Calculated properties

At the rVV10 level, a two-dimensional structure of As₂O₃ [C2, #5] (3-layer stack) shows a cleavage energy of 0.28 J/m2.
According to GGA-PBEsol, titanium-site hafnium in Cu₂RhTi [I4/mmm, #139] (site fraction 1/9) has a density of states within about 0.4 eV of the Fermi level of 0.400 states/eV per atom.
At the BEEF-vdW level, Pd substituting for Rh (site 2 of 4) in Ca3Rh8In [R3m] (1 in 32) (remark: doubtful: it includes the strain energy of another functional's geometry) shows a substitution energy of -0.38 eV.
At the r²SCAN level, Al₂CuISe₃ [Cm, #8] shows a mean electron mass of 0.21 m_e.
According to LDA, a neutral aluminum-site vacancy (site 1 of 2) in Al₂As₄BGa [R3m, #160] (32-atom host supercell, chemical potentials taken from the elemental phases) (remark: doubtful: it includes the strain energy of another functional's geometry) has a defect formation energy of 3.56 eV.
According to BEEF-vdW, a (010) slab of Ni₃O₆Tl [C2/m, #12] (16.9 Å thin film) (remark: doubtful: it includes the strain energy of another functional's geometry) has a surface energy of 0.92 J/m2.
At the HSE level, zinc-site mercury (next to 2 Au, 6 Mg and 2 Zn) in Au₂Mg₃Zn₄ [C2/m, #12] (site fraction 1/16) shows a density of states within about 0.4 eV of the Fermi level of 0.273 states/eV per atom.
At the GGA-PBEsol level, the (100) surface of Ti2Au3 [P4/nmm] (6.7 Å film) shows a net moment of 0.14 μB/atom.
At the BEEF-vdW level, a neutral magnesium-on-rhodium antisite defect in In₂MgRh [Cmcm, #63] (supercell of 24 atoms) shows a density of states within about 0.4 eV of the Fermi level of 0.397 states/eV per atom.
According to PET-OMat-S (machine-learned potential), a neutral gallium-site vacancy (next to 3 P and 1 Sb) in AsGa₈P₆Sb [Amm2, #38] (32-atom host supercell, chemical potentials taken from the elemental phases) has a defect formation energy of 2.71 eV.
According to HSE, a (100) slab of tetragonal Ba₂CaO₆Re (11.8 Å thin film) (remark: doubtful: it includes the strain energy of another functional's geometry) has a surface energy of 0.92 J/m2.
At the LDA level, the (100) surface of MgZn2Te3 [I-4m2] (6.5 Å film) shows an electron affinity of 3.76 eV.
According to r²SCAN, a (10-10) film of Cu2Al (about 11 Å thick ({211} on the underlying cubic axes)) has a work function of 4.53 eV.
At the r²SCAN level, the (100) surface of Zr2AuAl2 [P4/mbm] (19.7 Å film) shows a work function of 3.78 eV.
At the HSE level, Sb₃Se₂Te₂ [C2/m, #12] (remark: doubtful: it includes the strain energy of another functional's geometry) shows an energy of formation of -0.10 eV/atom.
According to GGA-PBEsol, V substituting for Nb in Zr3Nb2MoN6 [P-6m2] (1 in 8) has a density of states within about 0.4 eV of the Fermi level of 0.450 states/eV per atom.
At the SevenNet-0 (machine-learned potential) level, a (110) slab of N₂OTaY [Pmc2₁, #26] (9.0 Å thin film) shows a surface energy of 1.52 J/m2.
At the WC level, In [Im-3m] shows a calculated band gap of 0.00 eV. In the lab, In (I4/mmm) shows a band gap of 0 eV (a metal, no gap).
At the r²SCAN level, CdMg₂S₅Zn₂ [I4̄m2, #119] shows a lattice constant a of 3.945 Å, a lattice constant c of 28.12 Å, a density of 3.430 g/cm³, a mean distance to the nearest neighbour of 2.406 Å and a shortest distance between two atoms of 2.357 Å.
According to MS-PBEl, Os4Sb4Te3S [P1] (remark: doubtful: it includes the strain energy of another functional's geometry) has an energy of formation of -0.08 eV/atom.
According to Stillinger-Weber (force field), Cd2Zn4S3Se3 [Cm] has a bulk modulus of 68 GPa.
At the WC level, a (11-20) film of In2CoNiSb2 (about 9 Å thick ({110} on the underlying cubic axes), with Cu for the outermost Co) shows a density of states within about 0.2 eV of the Fermi level of 0.376 states/eV per atom.
At the HSE12s level, the (010) surface of Tl2PdHgCl6 [C2/m] (10.2 Å film) (remark: doubtful: it includes the strain energy of another functional's geometry) shows a surface energy of 0.14 J/m2.
At the r2SCAN+rVV10 level, CoGe₂Hf₂ [P4/mbm, #127] shows a density of states within about 0.2 eV of the Fermi level of 0.467 states/eV per atom.